Simulation summary

crystal, space group, functional, volume [Å³ per atom], observed
V2O5 (vanadium(V) oxide), "P42/mbc, tetragonal", r2SCAN, 14.7, V2O5 (Pmmn): volume 12.91 Å³/atom (diffraction)
CdSb2, "I4122, tetragonal", r2SCAN+rVV10, 31.4, -
BaO (barium oxide), "I41md, tetragonal", r2SCAN, 20.4, -
Sn3O2F2, "Fdd2, orthorhombic", r2SCAN+rVV10, 19.1, -
ordered MgTe0.75Se0.25, "P-4m2, tetragonal", r2SCAN+rVV10, 31.4, -
Sc8C5H3, P-4m2, PBEsol, 12.3, -
InNHF, P212121, HSE06+D3, 11.0, -
Ag3Ba4Si20, "R3c, rhombohedral", r2SCAN, 21.4, -
AgCuCdGeSe4, I-4, r2SCAN+rVV10, 24.3, -
rock-salt ErSb, Fm-3m, r2SCAN, 28.9, volume 28.46 Å³/atom (diffraction)
ScV4C4, I4/m, r2SCAN, 10.5, -
K2Si4O9 (potassium tetrasilicate), "P-1, triclinic", r2SCAN, 17.4, K2Si4O9 (P63/m): volume 12.00 Å³/atom (diffraction)